Simulation summary

Compound, Symmetry, Case, expt., Functional, V/N [A^3/atom]
trigonal Sc3B5N8, "P3m1, #156", -, -, PBE+D3(BJ), 10.0
hexagonal Ho3Ni2B3C3, "P6_3/m, #176", -, -, PBE, 13.0
hexagonal TaCo, "P-6m2, #187", -, -, LDA, 13.7
trigonal MoReS3Se, "P3m1, #156", "ε_[1-100] = -1.5%, uniaxial", -, PBE+D3(BJ), 17.4
monoclinic HfTi2GeO8, "P2/m, #10", -, -, PBE, 10.9
orthorhombic ordered Cd0.75Mg0.25S, "Cmmm, #65", -, -, PET-OMat-S (machine-learned potential), 20.2
rhombohedral ScAlO3, "R3c, #161", -, ScAlO3 (Pnma): volume = 9.30 Å³/atom (diffraction), RPBE, 10.2
tetragonal Sr2SnTiO6, "I4/m, #87", (100) in-plane biaxial strain of -0.5%, -, LDA, 12.2
rhombohedral PbSnSTe, "R3m, #160", (0001) in-plane biaxial strain of +2.4%, -, PBEsol, 28.8
trigonal Ta2CN, "P3m1, #156", (0001) in-plane biaxial strain of -3%, -, r2SCAN, 13.0
tetragonal WSiC2, "I-42d, #122", (001) in-plane biaxial strain of -1%, -, PBEsol, 11.5
tetragonal Sr2TiN2Br2, "I4/mmm, #139", 20 GPa, -, SevenNet-l3i5+D3(BJ) (machine-learned potential), 16.0
rhombohedral ordered Cd0.4Zn0.6Se0.2Te0.8, "R3m, #160", 0.5 GPa, -, Stillinger-Weber (force field), 29.0
Zr2CSn MAX phase, P63/mmc, +1.6% uniaxial strain along [11-20], -, r2SCAN, 18.2
orthorhombic AgBiI4, "Imma, #74", -, -, PBE, 42.5
tetragonal Ba2FeTaO6, "P4/mmm, #123", -, -, PET-OMat-S (machine-learned potential), 13.9
trigonal ordered Cd0.5Hg0.5S0.5Te0.5, "P3m1, #156", "ε_[0001] = +1.2%, uniaxial", -, AM05, 29.6
tetragonal ordered Sc0.25Ga0.25Al0.5N, "P-42m, #111", -, -, PBE, 11.9
Ti3Al, P63/mmc, -2.25% biaxial strain in the (0001) plane, "unstrained Ti3Al (P63/mmc): volume = 16.72 Å³/atom (300 K, diffraction)", EAM (force field), 16.7
orthorhombic InHgO, "Cmme, #67", -, -, PBE+D3, 21.7
cubic ZnO, "F-43m, #216", -, "ZnO (P63mc): volume = 11.90 Å³/atom (298 K, diffraction)", PET-OMat-S (machine-learned potential), 12.4
trigonal ordered Mg0.5Zn0.5O, "P3m1, #156", "ε_[11-20] = +3%, uniaxial", -, rigid-ion Morse (force field), 11.9
orthorhombic ordered Hf0.75Zr0.25O2, "Cmmm, #65", -, -, CHGNet 0.3.0 (machine-learned potential), 11.0
cubic perovskite PbSnO3, "Pm-3m, #221", -, PbSnO3 (Fd-3m): volume = 15.39 Å³/atom (diffraction), r2SCAN, 13.6
monoclinic Zr4PtZn, "C2/m, #12", "ε_[100] = +1%, uniaxial", -, PET-OMat-S (machine-learned potential), 20.3
tetragonal ScBiAl2O6, "I-42m, #121", -, -, PBEsol, 10.0
trigonal Te, "P3_121, #152", -, volume = 33.99 Å³/atom (diffraction), PET-OMat-S+D3(BJ) (machine-learned potential), 32.8
orthorhombic RhCo2Ni, "Pmm2, #25", "ε_[010] = -2.4%, uniaxial", -, PET-OMat-S (machine-learned potential), 11.6
hcp Zn, "P6_3/mmc, #194", -, volume = 15.21 Å³/atom (diffraction), PBEsol, 14.4
tetragonal TaCuAl2, "I4/mmm, #139", -, -, PET-OMAD-S (machine-learned potential), 15.1
tetragonal PbCd4S4Se, "I-4m2, #119", (100) in-plane biaxial strain of -3%, -, SevenNet-l3i5+D3(BJ) (machine-learned potential), 27.1
orthorhombic ordered Zr0.5Ti0.5Si2, "F222, #22", -, -, PBE, 15.5